First-principles data

monoclinic SrScFe₄Ge₄ (space group C2/m) was studied in MACE-MPA-0 (machine-learned potential), where its bulk modulus B equals 76 GPa.
Pb4ZnSeTe4 (space group Cm) was studied in PET-MAD-S 1.6 (machine-learned potential), where its bulk modulus B equals 19 GPa.
Within DFT (r2SCAN), tetragonal La₂Ni₂SnSiAs₂ (space group P4mm) is found to have a bulk modulus B of 76 GPa.
Within DFT-PBEsol, monoclinic SrFeAl₂ (space group P2₁/m) is found to have a bulk modulus B of 50 GPa.
Within PET-MAD-S 1.6 (machine-learned potential), tetragonal Ba₅CuZn₄ (space group P4/mmm) is found to have a bulk modulus B of 24 GPa.
tetragonal AgIn₆Bi (space group P4/mmm) was studied in MACE-MPA-0 (machine-learned potential) (remark: doubtful: it relaxed to a cell whose proportions differ from the given one's by over 8%), where its bulk modulus B equals 36 GPa.
tetragonal Nb₅IrGa₂ (space group I4/mmm) was studied in DFT (r2SCAN), where its bulk modulus B equals 190 GPa.
Within DFT-PBEsol, orthorhombic Co₃Zn₂B₂ (space group Cmmm) is found to have a bulk modulus B of 186 GPa.
Within hybrid DFT (HSE06), cubic NpN (space group Fm3̄m) (remark: doubtful) is found to have a bulk modulus B of 192 GPa.
In the lab, B13C2 (R-3m) shows a bulk modulus of 222 GPa (trigonal boron carbide, ordered, single crystal, 293 K, single-crystal XRD in diamond anvil cell). boron carbide (B₁₃C₂) was studied in DFT-PBEsol, where its bulk modulus B equals 229 GPa.
trigonal ZrTaBSn (space group P3m1) was studied in PET-MAD-S 1.6 (machine-learned potential), where its bulk modulus B equals 121 GPa.
Within SevenNet-l3i5 (machine-learned potential), rhombohedral SrLa₂TiO₆ (space group R3̄) is found to have a bulk modulus B of 86 GPa.
ScGaWO6 (space group P-31c) was studied in DFT-PBEsol, where its bulk modulus B equals 177 GPa.
trigonal Pb₅CdSeTe₅ (space group P3m1) was studied in GFN1-xTB (tight binding), where its bulk modulus B equals 78 GPa.
Within DFT-PBEsol, Zr6NO (space group R-3) is found to have a bulk modulus B of 142 GPa.
Within DFT (r2SCAN), orthorhombic Ta₂Nb₃Hg (space group Cmmm) is found to have a bulk modulus B of 177 GPa.
Within DFT-PBEsol, TaIrCoZn (space group F-43m) is found to have a bulk modulus B of 245 GPa.
tetragonal CuAl₂PSe₂ (space group I4̄m2) was studied in PET-MAD-S 1.6+D3(BJ) (machine-learned potential), where its bulk modulus B equals 74 GPa.
Within DFT (r2SCAN), tetragonal UAsTe (space group P4/nmm) is found to have a bulk modulus B of 68 GPa.
Within PET-MAD-S 1.6 (machine-learned potential), tetragonal Y₂ZrIr₃ (space group P4/mmm) is found to have a bulk modulus B of 142 GPa.
Within DFT (r2SCAN), orthorhombic Hf₂FeIr₃ (space group Cmmm) is found to have a bulk modulus B of 226 GPa.
Within PET-OMat-S (machine-learned potential), rhombohedral ScCsSe₂ (space group R3̄m) is found to have a bulk modulus B of 38 GPa.
In the lab, VPd3 (I4/mmm) shows a bulk modulus of 180.3 GPa (ultrasonic sound velocities at 10 MHz). Within SevenNet-0 (machine-learned potential), hexagonal VPd₃ (space group P6₃/mmc) is found to have a bulk modulus B of 170 GPa.
Experiment gives CaO (Fm-3m) a bulk modulus of 112.5 GPa (adiabatic). CaO was studied in DFT (r2SCAN), where its bulk modulus B equals 117 GPa.
Within DFT-PBEsol, orthorhombic Co₅Fe₃ (space group Cmmm) is found to have a bulk modulus B of 226 GPa.
Within PET-OMat-S (machine-learned potential), tetragonal Mg₄RuZn₃ (space group P4/mmm) is found to have a bulk modulus B of 58 GPa.
cubic PuIn₃ (space group Pm3̄m) was studied in DFT (r2SCAN) (remark: not the ground state; doubtful), where its bulk modulus B equals 54 GPa.
trigonal MgSnBr₆ (space group P312) was studied in DFT-PBEsol, where its bulk modulus B equals 31 GPa.
tetragonal CdSnTe₂ (space group P4/mmm) was studied in DFT (LDA), where its bulk modulus B equals 58 GPa.
orthorhombic Sc₂SbTe (space group Pmmn) (using the Sc₂SbSe cell parameters) was studied in DFT (r2SCAN), where its bulk modulus B equals 102 GPa.
tetragonal Fe₆NiGe (space group P4/mmm) was studied in PET-OMat-S (machine-learned potential) (remark: doubtful: it relaxed to a cell whose proportions differ from the given one's by over 8%), where its bulk modulus B equals 148 GPa.
tetragonal TeOCl₄ (space group I4/m) was studied in r²SCAN+rVV10, where its bulk modulus B equals 25 GPa.